DFT results

HSE06@PBE run on ZnCd₂SeTe₂ (space group P3m1, trigonal) finished: theoretical bandgap energy = 1.14 eV
DFT-PBEsol run on InAs, (110) film, about 9 Å thick finished: E_vac − E_VBM = 4.91 eV
PBE+D4 run on InAl₅Sb₆ (space group P31m, trigonal), (101̄0) surface plane, 6.5 Å film (remark: doubtful: it includes the strain energy of another functional's geometry) finished: surface energy = 0.68 J/m^2
DFT-r2SCAN run on SnZrHf₂O₈ (space group P1, triclinic) finished: mean atomic volume = 11.7 Å^3/atom
DFT-PBEsol run on B2 ZnAu (space group Pm3̄m, cubic), neutral gold vacancy (V(Au)), 32-atom cell finished: average DOS within approximately ±0.4 eV of the Fermi level = 0.245 states/eV per atom
DFT-PBEsol run on W₃MoS₄Te₄, sheet (remark: doubtful: it includes the strain energy of another functional's geometry) finished: E_form = -0.42 eV/atom
PET-OMat-S (machine-learned potential) run on Pd₄SeS₇ (space group R3, rhombohedral) finished: E_form = -0.23 eV/atom
DFT (LDA) run on Ag (space group Fm3̄m, cubic) finished: average v_F = 13.86 10⁵ m/s
DFT-PBEsol run on Sn₄Cu₃Au (space group P3̄m1, trigonal), (101̄0) surface plane, 11.0 Å film (remark: doubtful: it includes the strain energy of another functional's geometry) finished: surface energy = 0.94 J/m^2
DFT (LDA) run on gamma-CuCl, (110) surface plane, 9.4 Å film finished: theoretical minimum direct band gap = 1.086 eV; vs experimental value: bulk CuCl (F-43m): band gap 3.4 eV (4 K)
DFT-PBEsol run on Pt₄ScCa (space group F4̄3m, cubic), substitutional titanium impurity at the calcium site (Ti(Ca)), 1 in 4 finished: average DOS within approximately ±0.4 eV of the Fermi level = 0.673 states/eV per atom
DFT-r2SCAN run on LiC (space group Immm, orthorhombic), (010) surface plane, 7.2 Å film (remark: doubtful: it includes the strain energy of another functional's geometry) finished: surface energy = 0.96 J/m^2